Computed values

Calculations on Sc2Rh6B (space group Fm-3m) with HSE06 yield a lowest q = 0 optical phonon frequency ν_opt (minus sign if imaginary) of 125.1 1/cm.
In experiments on Sc2Si2O7 (C2/m), the thermal conductivity is 9.3 W/(m K) (polycrystal, 295 K, steady-state thermoreflectance). Calculations on thortveitite (Sc2Si2O7) (space group C2/m) with PBEsol yield a lowest q = 0 optical phonon frequency ν_opt (minus sign if imaginary) of 136.4 1/cm, a κ_l,avg (300 K) of 8.680 W/(m K) and an isotropic average of the lattice thermal conductivity tensor at 300 K in the absence of isotopic disorder of 8.692 W/(m K).
With PBEsol, we obtain for MoPt2-type VNi2 ((010) plane strained biaxially by +0.8%) a lowest q = 0 optical phonon frequency ν_opt (minus sign if imaginary) of 193.8 1/cm.
With r2SCAN+D3(BJ), we obtain for N2H8AtCl (space group F-43m, #216) (P = 6 GPa) a lowest q = 0 optical phonon frequency ν_opt (minus sign if imaginary) of 121.0 1/cm, a ⟨ε_∞⟩ of 3.502, an isotropically averaged refractive index n(λ → ∞) of 1.871 and a linear birefringence (e-ray index minus o-ray index) of 0.000.
With HSE06+D3(BJ), we obtain for PdNO2F6 (space group Cmmm, #65) (P = 1.5 GPa) a lowest q = 0 optical phonon frequency ν_opt (minus sign if imaginary) of -535.0 1/cm.
With MACE-MPA-0 (machine-learned potential), we obtain for Al4TiO8 (space group C2/m, #12) a lowest q = 0 optical phonon frequency ν_opt (minus sign if imaginary) of 70.16 1/cm.
With r2SCAN, we obtain for MgLaPt2P2 (space group P-3m1, #164) (in the MgLaNi2P2 lattice) a lowest q = 0 optical phonon frequency ν_opt (minus sign if imaginary) of 51.24 1/cm.
With r2SCAN, we obtain for wurtzite-derived Mg2PN3 (-0.5% [001] uniaxial strain) a lowest q = 0 optical phonon frequency ν_opt (minus sign if imaginary) of 243.2 1/cm, a ⟨ε_∞⟩ of 3.968 and an isotropically averaged refractive index n(λ → ∞) of 1.992.
Calculations on LaPtAl3 (space group I4mm, #107) with PBEsol yield a lowest q = 0 optical phonon frequency ν_opt (minus sign if imaginary) of 76.79 1/cm, a phonon-limited basal-plane resistivity at 300 K of 25.89 μΩ·cm, a c-axis electron-phonon resistivity at 300 K of 34.82 μΩ·cm, an electron-phonon coupling strength λ of 0.458 and an electron mean free path (EMFP) at 300 K of 6.178 nm.
Calculations on VGa3 (space group I4/mmm, #139) with SevenNet-0 (machine-learned potential) yield a lowest q = 0 optical phonon frequency ν_opt (minus sign if imaginary) of 86.49 1/cm.
With PBEsol, we obtain for hexagonal Pd2Ge (space group P-62m, #189) (strained +1.8% in shear between [0001] and [11-20]) a lowest q = 0 optical phonon frequency ν_opt (minus sign if imaginary) of 61.37 1/cm.
With PBEsol, we obtain for HfNF (space group R-3m) a lowest q = 0 optical phonon frequency ν_opt (minus sign if imaginary) of 115.7 1/cm, a ⟨ε_∞⟩ of 5.500, an isotropically averaged refractive index n(λ → ∞) of 2.345 and a linear birefringence (e-ray index minus o-ray index) of -0.307.